Nb2CSb MAX phase (P63/mmc), (11-20) surface, 8.3 Å film by r²SCAN => mean nearest-neighbour distance 2.322 angstrom, slab thickness between the outermost nuclei 7.567 angstrom, shortest interatomic contact 2.096 angstrom
skippenite (Bi2Se2Te) (R-3m, no. 166), point defect Bi_Se⁰, simulation box of 35 atoms by r²SCAN+D3(BJ) => average outward displacement of the defect's nearest neighbors -0.032 angstrom, largest host-atom relaxation distance 0.111 angstrom
CNbTaTe (Imm2, no. 44) by PET-MAD-S 1.6 (machine-learned potential) (remark: without LO-TO splitting) => ω_max(Γ) 496 cm⁻¹
O4TaV (I4_1md, no. 109) by PET-OMat-S (machine-learned potential) => V/N 11.5 Å3/atom
(001) rock salt tin telluride surface (Fm-3m, no. 225), 6.3 Å slab by GGA-PBEsol => mean nearest-neighbour distance 2.896 angstrom, slab thickness between the outermost nuclei 3.138 angstrom, shortest interatomic contact 2.896 angstrom
Ge2SeTe (Pmc2_1, no. 26), free-standing 2D crystal, 2 monolayers by vdW-DF-cx (remark: doubtful: the cells may differ in a second way, such as a distortion that only some of them made, so their differences needn't come from the stated change) => ionization potential (IP) 4.27 eV
AgNO2 (Imm2), sheet, 2 layers by rVV10 => theoretical E_gap 1.10 eV
AuPd, (11-20)-oriented film, ~8 Å thick, outermost Au replaced by Zn by GGA-PBE => density of electronic states g(E) within roughly 0.2 eV on either side of the Fermi level 0.450 states/eV per atom
wolframite-type zinc tungstate by GGA-PBE => length of lattice vector a 4.738 angstrom, cell length b 5.819 angstrom, c lattice constant 4.978 angstrom, density ρ 7.579 g cm⁻³, mean nearest-neighbour distance 1.893 angstrom, β angle of the conventional unit cell 90.88 °; vs experimental value: a = 4.699, b = 5.729, c = 4.937 Å (single crystal, 293 K, single-crystal X-ray diffraction, on the paper's own axes), density 7.87 g/cm³
PbGeSi6C6Sn2 (Pm), sheet, 1 layer by rVV10 => cleavage energy 0.43 J/m^2
GeSb2Te4 (R3m) by HSE => theoretical E_gap 0.33 eV
Cd3HgS6Zn2 (Cm, no. 8), point defect Mg_Cd (site 2 of 3), 1-in-9 replacement by SevenNet-0 (machine-learned potential) => energy of substitution -1.56 eV
(110) C2TaV surface (P4/mmm, no. 123), 6.5 Å slab by GGA-PBEsol => density of electronic states g(E) within roughly 0.2 eV on either side of the Fermi level 0.646 states/eV per atom
(110) zinc blende GeSi surface (F-43m, no. 216), slab thickness 6.0 Å, H-passivated by PW91 => conduction band minimum below the vacuum level 3.05 eV
CsRbAu2Se2 (Amm2) by GGA-PBE => V/N 37.7 Å3/atom
θ-Al2O3 (C2/m), (110) surface, 11.4 Å film by CHGNet 0.3.0 (machine-learned potential) => E_surf 1.57 J/m^2; vs experimental value: Al2O3 (phase not stated): mean surface energy 0.905 J/m² (polycrystal)